First-principles data

AsTi in P-6m2 / HISS / density of states within about 0.2 eV of the Fermi energy: 0.142 states/eV per atom / near-EF spin polarization: 62.28 % / largest atomic spin magnetic moment: 0.786 Bohr magnetons
GeSbTe3 in R3m, -2.4% [1-100] uniaxial strain / HSE06 / theoretical energy gap: 0.0 eV
Pt4AgTiCu4 in Pmmm, -4.5% biaxial strain in the (100) plane, other dimensions held / LDA / density of states within about 0.2 eV of the Fermi energy: 0.469 states/eV per atom
Be2MgS3 in Cc / PBEsol (remark: without LO-TO splitting) / highest Γ-point phonon frequency: 564 cm-1
ordered Mg2In0.5Ga0.5BiN4 in Pm / r²SCAN (remark: without LO-TO splitting) / highest Γ-point phonon frequency: 638 cm-1
AgMg2Sc in P4mm, constrained to the Mg2ScCu lattice / r²SCAN / density of states within about 0.2 eV of the Fermi energy: 0.514 states/eV per atom / ⟨vF⟩: 6.138 10⁵ m/s / ħω_p (directional average): 5.612 eV / ωp (basal plane): 5.684 eV / ħω_p,c: 5.465 eV / direction-averaged resistivity scaling figure of merit (ρ0λ): 11.53 10⁻¹⁶ Ω m²
Al2Ba3Zn in P4/mmm / PET-OMAD-S (machine-learned potential) / bulk modulus: 25 GPa
HgSe2Zr in R-3m / WC / theoretical energy gap: 0.4 eV
AlVW in I4mm / r²SCAN / phonon resistivity ρph perpendicular to c at T = 300 K: 33.12 μΩ cm / phonon resistivity ρph parallel to c at T = 300 K: 27.62 μΩ cm / total EPC strength λ: 0.330 / electronic mean free path ℓ at 300 K: 5.984 nm
Na2LaBiS4 in P2/m / SevenNet-l3i5 (machine-learned potential) / bulk modulus: 38 GPa
α-ThSi2-type Ge2La, +1.5% [001] uniaxial strain / LDA (remark: doubtful) / density of states within about 0.2 eV of the Fermi energy: 0.388 states/eV per atom
Ag2GeS3SeZn in Cm / HSE06 / mixing energy relative to Ag2ZnGeS4 and Ag2ZnGeSe4 in the I-42m structure: 2.986 meV per atom
C2P2Ta3Ti in P3m1, constrained to the TiV3C2P2 lattice / r²SCAN / density of states within about 0.2 eV of the Fermi energy: 0.225 states/eV per atom
CaHfNa2Te4 in P2/m / MN15-L / directionally averaged hole effective mass (harmonic mean): 0.344 m₀
Mg4ScSr in F-43m, +2.4% [110] uniaxial strain / PBEsol / lowest zone-center optical phonon frequency (negative if imaginary): 102.1 cm-1
InS in R-3m, +4.5% shear, axes [11-20] and [0001] / SevenNet-0+D3(BJ) (machine-learned potential) / lowest zone-center optical phonon frequency (negative if imaginary): 34.06 cm-1
Ba4BiOP in I4mm / PBEsol / atomic volume: 34 A^3/atom
AgAt in F-43m / HISS / theoretical energy gap: 1.8 eV
ordered K0.5Rb0.5Te0.5Se0.5 in P3m1 / HSE06 / heat of formation: -1.0 eV per atom
NbMoS3Se in P3m1 / r²SCAN+D3(BJ) / heat of formation: -1.1 eV per atom
Ca2CdO6W in I4/m, P = 6 GPa / HSE06 / theoretical lowest direct bandgap: 4.271 eV
CsIO2S in Cm / r²SCAN / density: 3.888 g/cm³ / average nearest-neighbor distance ⟨dNN⟩: 2.178 Å / average distance from O to the nearest atom: 1.816 Å / average distance from S to the nearest atom: 2.287 Å
ordered Ga0.5Al2.5N2P in P3m1 / r²SCAN / cell parameter a: 3.339 Å / lattice constant c: 16.52 Å / density: 3.360 g/cm³ / average nearest-neighbor distance ⟨dNN⟩: 1.977 Å / minimum first-shell distance around Ga: 1.979 Å / distance from Ga to its farthest first-shell neighbor: 2.203 Å
AlPdRhZn in P4mm, -1.5% [110] uniaxial strain / rVV10 (remark: doubtful: this method may have relaxed the cell to another structure than the given one) / atomic volume: 14 A^3/atom
Sc2MnNbO7 in Cm / PBEsol (remark: without LO-TO splitting) / highest Γ-point phonon frequency: 889 cm-1
MgZnS2 in I-42d / PBEsol / low-frequency dielectric constant: 8
AgBa2Cd2CuS5 in Cm / HSE06 (remark: without LO-TO splitting) / highest Γ-point phonon frequency: 303 cm-1
fluorite CaF2 / mBEEF / atomic volume: 14 A^3/atom; vs measured: volume = 13.50 Å³/atom (100 K, diffraction)
BiSb3Se6 in Pmn2_1 / HSE06+D3(BJ) / mixing energy relative to Sb2Se3 and Bi2Se3 in the Pnma structure: 2.513 meV per atom
InAl3N2P2 in P3m1, on the lattice of GaAl3N2P2 / r²SCAN (remark: without LO-TO splitting) / highest Γ-point phonon frequency: 767 cm-1
Sc3GaAlN5 in R3m, +3% uniaxial strain along [0001] / HSEsol / theoretical energy gap: 3.2 eV
LuTaN2 in P63/mmc / r²SCAN+rVV10 / atomic volume: 11 A^3/atom